Calculated properties

In experiments on unstrained PtSn (P63/mmc), the volume is 19.78 Å³/atom (diffraction). According to mBEEF, NiAs-type PtSn (space group P6₃/mmc, hexagonal) ((11-20)-plane biaxial strain: -0.8%) has a mean atomic volume of 19.6 Å³ per atom. At the PBEsol level, CaCdGa3 (space group I-4m2) shows a mean atomic volume of 20.5 Å³ per atom. At the PBEsol level, SrCaLa₄In₂N₂ (space group I4/mmm, tetragonal) shows a mean atomic volume of 25.8 Å³ per atom. According to r2SCAN, PtAl4Sn (space group P4/mmm) has a mean atomic volume of 19.7 Å³ per atom. At the HSE06 level, VO3 (space group P6322) shows a mean atomic volume of 11.3 Å³ per atom. According to MACE-MPA-0 (machine-learned potential), BaSrCrTaO₆ (space group F-43m, cubic) (remark: not the ground state) has a mean atomic volume of 13.3 Å³ per atom. In experiments on unstrained TiSe (P63/mmc), the volume is 17.06 Å³/atom (diffraction). According to HSE06, NiAs-type TiSe (space group P6₃/mmc, hexagonal) ((11-20)-plane biaxial strain: -1%) has a mean atomic volume of 16.6 Å³ per atom. At the SevenNet-l3i5 (machine-learned potential) level, Ni₂AgCuIn₂ (space group P3m1, trigonal) ((11-20)-plane biaxial strain: -1%) shows a mean atomic volume of 15.5 Å³ per atom. According to r²SCAN+rVV10, V₆N₂O (space group P-31m, trigonal) has a mean atomic volume of 10.4 Å³ per atom. According to r2SCAN, ScTiFe₄ (space group F-43m, cubic) (remark: doubtful) has a mean atomic volume of 14.0 Å³ per atom. At the SG4 level, MgBeSnPbP2As2 (space group P1) shows a mean atomic volume of 23.6 Å³ per atom. According to HSE06, Ag₃PdCu₂Sn₂ (space group Amm2, orthorhombic) has a mean atomic volume of 17.0 Å³ per atom. According to r2SCAN, LiBa₄B₃N₆ (space group Im-3m, cubic) has a mean atomic volume of 17.3 Å³ per atom. At the PBEsol level, Ti₅Mo₃ (space group Im-3m, cubic) shows a mean atomic volume of 15.5 Å³ per atom. At the CHGNet 0.3.0+D3(BJ) (machine-learned potential) level, KY2FeO6 (space group R-3) shows a mean atomic volume of 14.1 Å³ per atom. Measurements on AlSb (F-43m) at ambient pressure find a volume of 28.86 Å³/atom (diffraction). At the r2SCAN level, cubic AlSb (external pressure of 3 GPa) shows a mean atomic volume of 28.2 Å³ per atom. According to LDA, Tl₂H₂I₃Br (space group Fmm2, orthorhombic) ((001)-plane biaxial strain: +1%) has a mean atomic volume of 28.8 Å³ per atom. At the r2SCAN level, Pb5S4Se (space group C2/m) shows a mean atomic volume of 27.2 Å³ per atom. At the PBEsol level, HfAuCu₄ (space group F-43m, cubic) ((001)-plane biaxial strain: -1%) shows a mean atomic volume of 13.3 Å³ per atom. At the HSE03+SOC level, Ta₂W₂Nb (space group C2/m, monoclinic) shows a mean atomic volume of 17.0 Å³ per atom. At the SG4 level, BaSrMgAs₂ (space group Cmc2₁, orthorhombic) (external pressure of 1.5 GPa) shows a mean atomic volume of 28.6 Å³ per atom. At the PBEsol level, Nb₆GaBi (space group Pm-3, cubic) shows a mean atomic volume of 17.8 Å³ per atom. According to optB88-vdW, CrNbWN₃ (space group P3m1, trigonal) (remark: not the ground state; doubtful) has a mean atomic volume of 9.9 Å³ per atom. At the Stillinger-Weber (force field) level, CdHgS₂ (space group I-42d, tetragonal) ((100)-plane biaxial strain: +1.5%) shows a mean atomic volume of 25.4 Å³ per atom. At the MACE-MPA-0 (machine-learned potential) level, NaLiSeO₄ (space group I-4, tetragonal) shows a mean atomic volume of 15.5 Å³ per atom. At the AM05 level, BaMnGa₂Ge (space group P4/mmm, tetragonal) ((100)-plane biaxial strain: -1.2%) shows a mean atomic volume of 19.8 Å³ per atom. According to r2SCAN, LaAlSn (space group P-6m2, hexagonal) has a mean atomic volume of 26.8 Å³ per atom. According to r2SCAN, MgSrPdAg (space group R3m) has a mean atomic volume of 24.6 Å³ per atom. At the PBEsol level, Ga5AlN6 (space group Cmmm) (+1% biaxial strain in the (001) plane) shows a mean atomic volume of 9.3 Å³ per atom. According to PBEsol, HfTaAl4 (space group F-43m) has a mean atomic volume of 16.1 Å³ per atom. At the r²SCAN+SOC level, AgCu₅ (space group P4/mmm, tetragonal) shows a mean atomic volume of 12.5 Å³ per atom. At the PBEsol level, In₃AlN₂Sb₂ (space group Cm, monoclinic) shows a mean atomic volume of 21.5 Å³ per atom.